Simulation summary

With DFT-LDA, we obtain for GaBAs2 (space group P-4m2) a calculated Eg (direct) of 0.541 eV. With HSE06@PBE, we obtain for antifluorite K2S (+1% uniaxial strain along [111]) a calculated Eg (direct) of 3.541 eV. With PBE0@PBE, we obtain for ordered Zr0.5Hf0.5O2 (space group I4_1/a, No. 88) (on the lattice of ZrGeO4) a calculated Eg (direct) of 7.062 eV. With mBJ, we obtain for antiperovskite Sr3NSb (space group Pm-3m, No. 221) a calculated Eg (direct) of 0.775 eV. In the lab, it shows an optical gap of 1.15 eV (at an unstated temperature, by diffuse reflectance, on a powder). Calculations on HfSiC2 (space group P3m1, No. 156) with revPBE yield a calculated Eg (direct) of 1.353 eV. Calculations on β-Mg2Si with mBJ yield a calculated Eg (direct) of 2.373 eV. In the lab, it shows a smallest direct gap of 2.27 eV (antifluorite, E0 transition at k = 0, tentative assignment, electroreflectance). Calculations on ZnGeN2 (space group R-3m, No. 166) (-1.2% biaxial strain in the (0001) plane) with HSE06@PBE yield a calculated Eg (direct) of 2.337 eV. When unstrained ZnGeN2 (Pna21) is measured, the band gap is 3.2 eV. With GW (G0W0@PBEsol), we obtain for NaCl-type MgSe (+3% uniaxial strain along [110], other dimensions held) a calculated Eg (direct) of 3.424 eV. In the lab, unstrained MgSe (zinc blende, F-43m) shows a band gap of 4.05 eV (300 K). Calculations on Ga2AlP2As (space group Cm, No. 8) with DFT-LDA yield a calculated Eg (direct) of 1.522 eV. With GW (G0W0@PBE), we obtain for rocksalt NaF (space group Fm-3m, No. 225) (at 6 GPa) a calculated Eg (direct) of 11.37 eV. When NaF (Fm-3m) at ambient pressure is measured, the band gap is 11.5 eV. With HSE06 hybrid DFT, we obtain for ordered Sc0.5In0.5N (space group P4/mmm, No. 123) a calculated Eg (direct) of 2.127 eV. Calculations on MgZnO2 (space group R-3m) (+1.5% biaxial strain in the (11-20) plane) with PBE0@PBE yield a calculated Eg (direct) of 5.302 eV. In experiments on MgZnO2 (alloy, P63mc), the band gap is 4.5 eV (film). With GW (G0W0@PBE), we obtain for 3C-SiC (space group F-43m) a calculated Eg (direct) of 5.611 eV. As measured, it has a smallest direct gap of 5.8 eV (3C, X5v-X1c critical point transition, assigned with band calculation, reflectivity). Calculations on AlAs (+0.5% uniaxial strain along [001]) with GW (G0W0@PBE) yield a calculated Eg (direct) of 2.935 eV. As measured, unstrained AlAs (cubic, F-43m) has a smallest direct gap of 2.95 eV. Calculations on NaCl with GW (G0W0@PBE) yield a calculated Eg (direct) of 8.065 eV. In the lab, it shows a band gap of 8.9 eV. Calculations on BN (space group F-43m) (-2% biaxial strain in the (001) plane) with HSE06@PBE yield a calculated Eg (direct) of 10.60 eV. Experiment gives BN (hexagonal (layered), P63/mmc) a smallest direct gap of 6.42 eV (film, 300 K, photocurrent excitation spectroscopy). With DFT (PBEsol), we obtain for Al4PAsSb2 (space group I-42m, No. 121) a calculated Eg (direct) of 0.584 eV. With GW (G0W0@PBE), we obtain for 2H-SnS2 (+2% biaxial strain in the (0001) plane) a calculated Eg (direct) of 1.877 eV. In the lab, unstrained SnS2 (P-3m1) shows a smallest direct gap of 2.88 eV (optical measurement). Calculations on ZnSe (-1% biaxial strain in the (001) plane) with DFT (PBEsol) yield a calculated Eg (direct) of 1.244 eV. As measured, unstrained ZnSe (sphalerite, F-43m) has a band gap of 2.58 eV (at Γ). Calculations on rhombohedral Al4C3 (space group R-3m, No. 166) (at 12 GPa) with HSE06 hybrid DFT yield a calculated Eg (direct) of 2.939 eV. With PBE0@PBE, we obtain for GaP (at 0.5 GPa) a calculated Eg (direct) of 3.546 eV. Measurements on GaP (zincblende, F-43m) at ambient pressure find a smallest direct gap of 2.78 eV (300 K, at zone centre). With DFT-LDA, we obtain for α-quartz SiO2 (+1% biaxial strain in the (0001) plane) a calculated Eg (direct) of 5.940 eV. Measurements on unstrained SiO2 (P42/mnm) find an optical gap of 8.75 eV (single crystal, 290 K, optical absorption threshold). Calculations on β-NaN3 with GW (G0W0@PBEsol) yield a calculated Eg (direct) of 7.690 eV. With DFT (PBEsol), we obtain for InP (at 6 GPa) a calculated Eg (direct) of 0.968 eV. Experiment gives InP (zinc blende, F-43m) at ambient pressure a band gap of 1.34 eV (300 K). With HSE06@PBE, we obtain for hexagonal InGaO3 (-1.6% uniaxial strain along [0001]) a calculated Eg (direct) of 3.430 eV. Measurements on unstrained InGaO3 (β-Ga2O3 type, C2/m) find a band gap of 3.3 eV (approximate). With DFT (PBE), we obtain for ZnO (at 8 GPa) a calculated Eg (direct) of 0.799 eV. Experiment gives ZnO (wurtzite, P63mc) at ambient pressure a band gap of 3.2 eV. With HSE06@PBE, we obtain for GaAlO3 (space group R3m, No. 160) (-0.5% biaxial strain in the (0001) plane) a calculated Eg (direct) of 3.679 eV. In experiments on GaAlO3 (alloy, R-3c), the band gap is 6.45 eV (film, XPS energy-loss onset). With HSE06 hybrid DFT, we obtain for wurtzite ZnTe (space group P63mc) (+1.6% uniaxial strain along [0001]) a calculated Eg (direct) of 2.203 eV. In the lab, ZnTe (P63mc) shows a band gap of 2.3 eV (nanostructure, micro-photoluminescence of single nanowires at room temperature). Calculations on ordered Ga0.5In0.5N (space group P3m1, No. 156) with DFT (PBEsol) yield a calculated Eg (direct) of 0.312 eV. When Ga0.5In0.5N (alloy, wurtzite, P63mc) is measured, the band gap is 1.75 eV (film, 295 K, optical absorption). With HSE06@PBE, we obtain for tetragonal BaMoO4 a calculated Eg (direct) of 5.867 eV. In experiments on it, the optical gap is 4.5 eV (scheelite, powder, ball-milled 5 h at 500 rpm, crystallite size 24 nm, UV-Vis absorption). With WC, we obtain for zincblende AlP (+1.6% biaxial strain in the (110) plane, other dimensions held) a calculated Eg (direct) of 2.771 eV. In the lab, unstrained AlP (F-43m) shows a smallest direct gap of 3.62 eV (experimental value from Madelung's handbook). With DFT (PBE), we obtain for α-Mg3Sb2 (remark: doubtful: the gap is so narrow that the bands may be crossed or inverted) a calculated Eg (direct) of 0.895 eV.